Computed values

DFT (r2SCAN) run on tetragonal RuFeSi4 (space group P4/mmm), 1/1 superlattice finished: density = 5.595 g/cm³, mean distance to the nearest neighbour = 2.356 Å, lattice constant a = 3.926 Å, lattice constant c = 5.185 Å, mean distance from Fe to its 8 nearest neighbours = 2.430 Å, mean distance from Ru to its 8 nearest neighbours = 2.430 Å
hybrid DFT (HSE06) run on triclinic Cu2ScLaCa2Se6 (space group P-1), 2/2 superlattice finished: density = 4.940 g/cm³, mean distance to the nearest neighbour = 2.673 Å, lattice constant a = 8.038 Å, lattice constant b = 8.318 Å, lattice constant c = 8.896 Å, mean distance from Sc to its 6 nearest neighbours = 2.764 Å
hybrid DFT (HSE06) run on trigonal ordered Cs0.5K0.5BaSb (space group P-3m1), 1/1 superlattice finished: density = 4.670 g/cm³, mean distance to the nearest neighbour = 3.617 Å, lattice constant a = 6.113 Å, lattice constant c = 7.583 Å, mean distance from K to its 14 nearest neighbours = 3.947 Å, mean distance from Cs to its 14 nearest neighbours = 4.005 Å
DFT (r2SCAN) run on tetragonal GaInZrTa (space group P4mm) finished: density = 10.01 g/cm³, mean distance to the nearest neighbour = 2.878 Å, lattice constant a = 3.004 Å, lattice constant c = 8.400 Å, mean distance from Ga to its 12 nearest neighbours = 2.900 Å
DFT (r2SCAN) run on Nb2Co2SiGe (space group P21/m), 2 + 2 superlattice finished: density = 8.262 g/cm³, mean distance to the nearest neighbour = 2.415 Å, lattice constant a = 6.264 Å, lattice constant b = 3.675 Å, lattice constant c = 7.061 Å, β of the conventional cell = 90.47 °
DFT (r2SCAN) run on triclinic ordered ZrTaPt2Si0.5Ge1.5 (space group P1), 2/2 superlattice finished: density = 13.35 g/cm³, mean distance to the nearest neighbour = 2.547 Å, lattice constant a = 6.552 Å, lattice constant b = 7.574 Å, lattice constant c = 7.873 Å, mean distance from Zr to its 15 nearest neighbours = 3.056 Å
DFT (r2SCAN) run on Hf2CoPd (space group Amm2) finished: density = 12.78 g/cm³, mean distance to the nearest neighbour = 2.644 Å, lattice constant a = 4.216 Å, lattice constant b = 3.238 Å, lattice constant c = 9.939 Å, mean distance from Pd to its 9 nearest neighbours = 2.742 Å
DFT (r2SCAN) run on orthorhombic Nb3Si (space group Pmmn) finished: density = 7.614 g/cm³, mean distance to the nearest neighbour = 2.663 Å, lattice constant a = 4.597 Å, lattice constant b = 5.398 Å, lattice constant c = 5.393 Å, mean distance from Nb to its 12 nearest neighbours = 2.897 Å; vs lab value: Nb3Si (hexagonal): density 7.8 g/cm³
HSE06+D3 run on 2H-SnS2 finished: density = 4.334 g/cm³, mean distance to the nearest neighbour = 2.557 Å, lattice constant a = 3.648 Å, lattice constant c = 6.079 Å, mean distance from S to its 3 nearest neighbours = 2.557 Å; vs lab value: density 4.5 g/cm³ (288 to 298 K), a = 3.646, c = 5.893 Å (trigonal layered, single crystal, single-crystal XRD)
DFT (r2SCAN) run on tetragonal Ni2TiGe2 (space group I4/mmm) finished: density = 7.428 g/cm³, mean distance to the nearest neighbour = 2.411 Å, lattice constant a = 3.680 Å, lattice constant c = 10.25 Å, mean distance from Ge to its 5 nearest neighbours = 2.313 Å
DFT-PBEsol run on tetragonal RuCo2Cr (space group I-4m2) finished: density = 10.11 g/cm³, mean distance to the nearest neighbour = 2.495 Å, lattice constant a = 3.575 Å, lattice constant c = 6.963 Å, mean distance from Co to its 12 nearest neighbours = 2.506 Å
DFT (r2SCAN) run on PtAu5 (space group P4/mmm) finished: density = 19.03 g/cm³, mean distance to the nearest neighbour = 2.872 Å, lattice constant a = 2.916 Å, lattice constant c = 12.11 Å, mean distance from Au to its 12 nearest neighbours = 2.902 Å
DFT (r2SCAN) run on monoclinic ordered Hf0.5Ti0.5CoB3 (space group C2/m), 2/2 superlattice finished: density = 7.863 g/cm³, mean distance to the nearest neighbour = 1.931 Å, lattice constant a = 17.60 Å, lattice constant b = 3.218 Å, lattice constant c = 6.103 Å, β of the conventional cell = 90.01 °
DFT (r2SCAN) run on rhombohedral PbSnCdCa4 (space group R-3m), 2/2 superlattice finished: density = 4.461 g/cm³, mean distance to the nearest neighbour = 3.281 Å, lattice constant a = 5.406 Å, lattice constant c = 52.83 Å, mean distance from Sn to its 8 nearest neighbours = 3.302 Å, mean distance from Pb to its 8 nearest neighbours = 3.313 Å
hybrid DFT (HSE06) run on monoclinic LiSrSbTe3 (space group P21/m) finished: density = 5.197 g/cm³, mean distance to the nearest neighbour = 2.928 Å, lattice constant a = 9.187 Å, lattice constant b = 4.428 Å, lattice constant c = 9.697 Å, β of the conventional cell = 104.0 °
DFT-PBEsol run on tetragonal Rh2VMn (space group P4/mmm), 4/4 superlattice finished: density = 9.894 g/cm³, mean distance to the nearest neighbour = 2.606 Å, lattice constant a = 2.719 Å, lattice constant c = 28.30 Å, mean distance from V to its 12 nearest neighbours = 2.657 Å, mean distance from Mn to its 12 nearest neighbours = 2.639 Å
DFT (r2SCAN) run on orthorhombic Zn4HgCdSe2Te4 (space group C222), 1/1 superlattice finished: density = 6.648 g/cm³, mean distance to the nearest neighbour = 2.650 Å, lattice constant a = 4.250 Å, lattice constant b = 7.435 Å, lattice constant c = 19.65 Å, mean distance from Cd to its 4 nearest neighbours = 2.835 Å
DFT (r2SCAN) run on rhombohedral In2Ru4WTa (space group R-3m), 2/2 superlattice finished: density = 13.23 g/cm³, mean distance to the nearest neighbour = 2.709 Å, lattice constant a = 4.461 Å, lattice constant c = 43.64 Å, mean distance from Ta to its 8 nearest neighbours = 2.739 Å, mean distance from W to its 8 nearest neighbours = 2.721 Å
DFT (r2SCAN) run on orthorhombic Ni5Cu5Mn2 (space group Pmm2), 1/1 superlattice (remark: not the ground state) finished: density = 8.697 g/cm³, mean distance to the nearest neighbour = 2.472 Å, lattice constant a = 2.634 Å, lattice constant b = 4.092 Å, lattice constant c = 12.77 Å, mean distance from Cu to its 12 nearest neighbours = 2.536 Å
DFT (r2SCAN) run on orthorhombic Nb3Ti3Si2 (space group Pmm2), 1/1 superlattice finished: density = 6.169 g/cm³, mean distance to the nearest neighbour = 2.677 Å, lattice constant a = 4.531 Å, lattice constant b = 5.382 Å, lattice constant c = 5.282 Å, mean distance from Ti to its 12 nearest neighbours = 2.854 Å
hybrid DFT (HSE06) run on tetragonal ordered Rb0.5K0.5BaP (space group P-4m2), 1/1 superlattice finished: density = 3.346 g/cm³, mean distance to the nearest neighbour = 3.330 Å, lattice constant a = 5.450 Å, lattice constant c = 7.705 Å, mean distance from K to its 4 nearest neighbours = 3.315 Å, mean distance from Rb to its 4 nearest neighbours = 3.359 Å
DFT (r2SCAN) run on YbPt2As2 (space group Fmmm) finished: density = 12.34 g/cm³, mean distance to the nearest neighbour = 2.631 Å, lattice constant a = 5.476 Å, lattice constant b = 7.507 Å, lattice constant c = 9.338 Å, mean distance from Pt to its 4 nearest neighbours = 2.561 Å
DFT-PBEsol run on Ir3PtCoNi (space group Pc), 2 + 2 superlattice finished: density = 18.53 g/cm³, mean distance to the nearest neighbour = 2.556 Å, lattice constant a = 12.77 Å, lattice constant b = 5.369 Å, lattice constant c = 4.649 Å, β of the conventional cell = 90.00 °
DFT (r2SCAN) run on Hg2Cd2S2TeSe (space group R3m), 1 + 1 superlattice finished: density = 6.426 g/cm³, mean distance to the nearest neighbour = 2.608 Å, lattice constant a = 4.340 Å, lattice constant c = 42.60 Å, mean distance from Te to its 4 nearest neighbours = 2.787 Å, mean distance from Se to its 4 nearest neighbours = 2.668 Å
DFT (r2SCAN) run on orthorhombic ZnHf2N (space group Cmcm) finished: density = 12.11 g/cm³, mean distance to the nearest neighbour = 2.295 Å, lattice constant a = 3.225 Å, lattice constant b = 16.96 Å, lattice constant c = 4.375 Å, mean distance from Hf to its 2 nearest neighbours = 2.217 Å
r2SCAN+D3(BJ) run on Zr4S5Se2Te (space group P3m1) finished: density = 4.553 g/cm³, mean distance to the nearest neighbour = 2.611 Å, lattice constant a = 3.736 Å, lattice constant c = 24.46 Å, mean distance from Zr to its 6 nearest neighbours = 2.638 Å
DFT (r2SCAN) run on orthorhombic Ag2CsI2Br (space group Cmcm) finished: density = 4.741 g/cm³, mean distance to the nearest neighbour = 2.987 Å, lattice constant a = 11.41 Å, lattice constant b = 14.27 Å, lattice constant c = 5.869 Å, mean distance from I to its 2 nearest neighbours = 2.796 Å
DFT-PBEsol run on tetragonal ordered Hf0.5Ti0.5Fe4Zn (space group P-4m2), 1/1 superlattice (remark: doubtful) finished: density = 9.102 g/cm³, mean distance to the nearest neighbour = 2.450 Å, lattice constant a = 4.698 Å, lattice constant c = 6.645 Å, mean distance from Ti to its 16 nearest neighbours = 2.771 Å, mean distance from Hf to its 16 nearest neighbours = 2.802 Å
HSE06+D3 run on Ge2InGaBi2Se2 (space group P3m1), 2 + 2 superlattice finished: density = 6.297 g/cm³, mean distance to the nearest neighbour = 2.587 Å, lattice constant a = 4.103 Å, lattice constant c = 32.76 Å, mean distance from Ga to its 4 nearest neighbours = 2.529 Å, mean distance from In to its 4 nearest neighbours = 2.647 Å
r2SCAN+D3(BJ) run on TaWS4 (space group R3m), 2 + 2 superlattice finished: density = 7.346 g/cm³, mean distance to the nearest neighbour = 2.434 Å, lattice constant a = 3.245 Å, lattice constant c = 73.32 Å, mean distance from W to its 6 nearest neighbours = 2.421 Å, mean distance from Ta to its 6 nearest neighbours = 2.448 Å
DFT (r2SCAN) run on W2IrRh (space group Pmma), 2 + 2 superlattice finished: density = 18.56 g/cm³, mean distance to the nearest neighbour = 2.714 Å, lattice constant a = 4.457 Å, lattice constant b = 11.04 Å, lattice constant c = 4.822 Å, mean distance from Ir to its 12 nearest neighbours = 2.762 Å
r2SCAN+rVV10 run on trigonal PtNiO4 (space group P-3m1), 2/2 superlattice finished: density = 8.280 g/cm³, mean distance to the nearest neighbour = 1.958 Å, lattice constant a = 2.963 Å, lattice constant c = 16.77 Å, mean distance from Ni to its 6 nearest neighbours = 1.916 Å, mean distance from Pt to its 6 nearest neighbours = 2.001 Å